1. Ta (Im-3m), +3% biaxial strain in the (001) plane: GGA-PBE volume per atom 19 Å^3/atom; vs experiment: unstrained Ta (Im-3m): volume = 18.06 Å³/atom (diffraction)
2. W5Ti3 (R32): PET-OMat-S (machine-learned potential) E_f 0.0 eV/atom
3. rocksalt strontium oxide (Fm-3m, cubic), at 6 GPa: GGA-PBEsol G_VRH 66.68 GPa, Hill-averaged Young's modulus 168.9 GPa, elastic constant C11 245.2 GPa, elastic constant C12 58.01 GPa, elastic constant C44 52.98 GPa; vs experiment: SrO (Fm-3m) at ambient pressure: C11 = 170 GPa (298 K), C12 = 47 GPa; SrO (cubic, Fm-3m) at ambient pressure: Young's modulus = 143 GPa (293 K, polycrystal average from single-crystal data), C44 = 59 GPa (single crystal, 300 K); SrO (rock salt, Fm-3m) at ambient pressure: shear modulus = 58.69 GPa (single crystal, 298 K, Hill average from single-crystal constants, ultrasonic pulse)
4. tetragonal WMoCuAl5 (P4/mmm, tetragonal): PET-OMat-S (machine-learned potential) elastic constant C44 98.71 GPa, Poisson's ratio (Hill) 0.217, polycrystalline P-wave velocity 6.433 km/s, speed of sound (shear waves, polycrystal) 3.869 km/s, Debye temperature from elastic constants 519.2 K
5. chromatite (calcium chromate): r2SCANh theoretical band gap Eg 3.2 eV
6. O3-NaRhO2: GGA-PBEsol K0 130 GPa
7. cubic magnesium orthosilicate (Fd-3m, cubic), at 7.5 GPa: GGA-PBEsol wavenumber of the lowest-lying optical phonon at the Brillouin zone centre (negative if imaginary) 211.2 1/cm, isotropic average of the lattice thermal conductivity tensor at room temperature 45.15 W/(m·K), average lattice thermal conductivity of the isotopically pure crystal at room temperature 46.86 W/(m·K); vs experiment: Mg2SiO4 (forsterite, Pnma) at ambient pressure: thermal conductivity = 3.3 W/(m K) (ceramic)
8. trigonal ZrSiC2 (P3m1, trigonal), +1.2% uniaxial strain along [11-20]: LDA (VWN) theoretical smallest direct gap 0.935 eV
9. Pt2Si (I4/mmm), +3.38% shear strain between [100] and [001]: SevenNet-l3i5 (machine-learned potential) (remark: doubtful: this method may have relaxed the cell to another structure than the given one) wavenumber of the lowest-lying optical phonon at the Brillouin zone centre (negative if imaginary) 125.8 1/cm
10. tetragonal tantalum trialuminide (I4/mmm, tetragonal), on the lattice of VAl3: DFT-LDA density of states within about 0.2 eV of the Fermi energy 0.127 states/eV per atom
11. α-germanium telluride (R3m, rhombohedral): GGA-PBE wavenumber of the lowest-lying optical phonon at the Brillouin zone centre (negative if imaginary) 89.08 1/cm
12. trigonal lithium zirconium nitride (P-3m1, trigonal), +1.6% biaxial strain in the (0001) plane, other dimensions held: GGA-PBE hole effective mass (harmonic mean over directions) 0.502 mₑ